Computed values

r2SCAN gives CdAg2Zn in C2/m a volume of 17 Å³ per atom.

PBEsol predicts that orthorhombic TiMo₂Al₉ intermetallic in Fmmm has an elastic Debye temperature of 566.6 K.

r2SCAN predicts that monoclinic sodium magnesium zirconium telluride Na₂MgZrTe₄ in P2/m has a volume of 29 Å³ per atom.

As measured, GeSe (Pnma) has a volume of 22.91 Å³/atom (diffraction). LDA predicts that tetragonal GeSe in I4/m has a volume of 26 Å³ per atom.

PET-MAD-S 1.6 (machine-learned potential) predicts that triclinic MgZnSeS in P1 (-2.4% (001) biaxial strain) has a volume of 22 Å³ per atom.

In experiments on CuSeO3 (Pnma), the saturation moment per atom is 0.16 μB (powder, SQUID magnetometry in 1 T). HSE03 predicts that CuSeO3 in P-1 (remark: not the ground state) has a magnetic moment of 0.2 μB per atom.

BLYP gives monoclinic titanium tantalum silicide TiTaSi₂ in P2/m (at the lattice parameters of TiTaAl₂) a density of states within about 0.2 eV of the Fermi level of 0.881 states/eV per atom and a mean Fermi velocity of 3.852 10⁵ m/s.

PBEsol predicts that cubic Sc₆B₂InSn in Fm-3m has a density of states within about 0.4 eV of the Fermi level of 0.702 states/eV per atom, a shear modulus (Hill average) of 68.13 GPa, a Young's modulus (Hill average) of 161.8 GPa, a highest zone-centre vibration of the computed cell of 548.2 cm⁻¹, an energy of mixing from Sc3BSn and Sc3BIn in the Pm-3m structure of -6.360 meV/atom and a Poisson's ratio (Hill average) of 0.187.

PBEsol predicts that triclinic Cs₂Ga₂BrCl₅ in P1 (+1% (001) biaxial strain) has a lattice constant a of 6.248 Å, a lattice constant b of 7.294 Å, a lattice constant c of 8.345 Å, a density of 3.139 g/cm³, a mean distance to the nearest neighbour of 2.517 Å and a shortest distance from Cs to its first shell of neighbours of 3.526 Å.

r²SCAN+D4 gives tetragonal calcium magnesium sulfide CaMgS₂ in P4/mmm (+3.6% (001) biaxial strain, out-of-plane dimension fixed) an energy relative to the unstrained cell of 26.60 meV/atom and a mean in-plane stress, positive in tension of 5.153 GPa.

r2SCAN gives SrSn2Br5Cl in Cm (on the lattice of SrPb2Br5Cl) a theoretical band gap of 2.9 eV.

r²SCAN+rVV10 gives monoclinic Ca₂Ge₄AsP₃ in Pm a volume of 21 Å³ per atom.

SevenNet-l3i5+D3(BJ) (machine-learned potential) gives monoclinic barium copper nickel oxide Ba₂CuNiO₄ in C2/m (-3% (001) biaxial strain) an energy relative to the unstrained cell of 16.41 meV/atom and a mean in-plane stress, positive in tension of -5.738 GPa.

PET-OMat-S (machine-learned potential) predicts that tetragonal Hf₄VMo₃Ga₄ intermetallic in I-42m has a volume of 17 Å³ per atom.

OFR2 predicts that Ti2LiSb3 in P-4m2 has a density of states within about 0.2 eV of the Fermi level of 0.639 states/eV per atom.

r2SCAN gives monoclinic In₃Ga₃Sb₂As₂P₂ in Cm a density of 5.264 g/cm³, a mean distance to the nearest neighbour of 2.498 Å, a lattice constant a of 15.74 Å, a lattice constant b of 4.211 Å, a lattice constant c of 9.974 Å and a β of the conventional cell of 105.6 °.

r²SCAN+D3(BJ)-ATM gives tetragonal Ca₃AlO₄F in I4/mcm a lowest optical phonon at the zone centre (negative if imaginary) of 64.09 cm⁻¹, a mean electronic relative permittivity of 3.241, a long-wavelength refractive index (mean over directions) of 1.800 and a birefringence (extraordinary less ordinary index) of -0.006.

HSE12 predicts that orthorhombic zirconium ruthenium iridium silicide Zr₂Ru₃IrSi₃ in Amm2 has a density of states within about 0.2 eV of the Fermi level of 0.258 states/eV per atom.

LDA predicts that LaAu5 in P6/mmm has a volume of 20 Å³ per atom.

LDA predicts that tetragonal ordered Ba₀.₂₅Ca₀.₇₅Se in P4/mmm has an electron effective mass of 0.36 electron masses.

r2SCAN gives SrCu2F6 in P-31m a theoretical band gap of 0.0 eV.

r2SCAN predicts that cubic HfFeIrTl intermetallic in F-43m has a density of states within about 0.2 eV of the Fermi level of 0.307 states/eV per atom and a mean Fermi velocity of 2.159 10⁵ m/s.

MACE-MPA-0 (machine-learned potential) gives cubic Sr₂Cu intermetallic in Fm-3m a volume of 37 Å³ per atom.

PET-OMAD-S (machine-learned potential) gives tetragonal MgAl₂GeN₄ in I-42m a bulk modulus of 175 GPa.

HSE06 predicts that Cd3Pb2STe4 in R3m (on the lattice of Cd3Hg2STe4) has a theoretical smallest direct gap of 1.359 eV.

PBEsol gives hexagonal molybdenum phosphide MoP in P-6m2 a density of states within about 0.4 eV of the Fermi level of 0.394 states/eV per atom, a Drude plasma energy (mean over directions) of 5.562 eV, a Drude plasma energy (in the basal plane) of 5.262 eV, a Drude plasma energy (along c) of 6.118 eV, a resistivity times mean free path, ρλ (mean over directions) of 11.02 10⁻¹⁶ Ω m² and a resistivity times mean free path, ρλ (in the basal plane) of 12.46 10⁻¹⁶ Ω m².

PBEsol0 gives trigonal BaMg₂SbBi in P3m1 (at the lattice parameters of SrMg₂SbBi) a theoretical band gap of 1.8 eV.

PBEsol predicts that tetragonal ordered Sn₀.₃Si₀.₇ in I-4m2 (uniaxial [110] strain of +3%) (remark: without LO-TO splitting) has a highest zone-center phonon of 451 cm⁻¹.

In the lab, LaOBr (P4/nmm) at ambient pressure shows a band gap of 5.35 eV (powder, diffuse reflectance). M06-2X gives tetragonal LaOBr in P4/nmm (pressurized to 1.5 GPa) a theoretical smallest direct gap of 7.849 eV.

r2SCAN predicts that cubic HfAl₃ intermetallic in Pm-3m (pressurized to 12 GPa) has a volume of 15 Å³ per atom.

PBEsol predicts that triclinic AgTlSnCl₃F₃ in P1 has a shear modulus (Hill average) of 3.87 GPa, a Young's modulus (Hill average) of 10.48 GPa, a highest zone-centre vibration of the computed cell of 504.1 cm⁻¹, an energy of mixing from AgTlSnF6 and AgTlSnCl6 in the P312 structure of -26.75 meV/atom, a Poisson's ratio (Hill average) of 0.356 and a longitudinal speed of sound in a polycrystal of 1.952 km/s.

r2SCAN predicts that orthorhombic ZrNi₅ intermetallic in Cmmm has a density of 8.847 g/cm³, a mean distance to the nearest neighbour of 2.492 Å, a lattice constant a of 3.666 Å, a lattice constant b of 10.71 Å, a lattice constant c of 3.677 Å and a mean distance from the Zr site to its 12 nearest neighbours of 2.610 Å.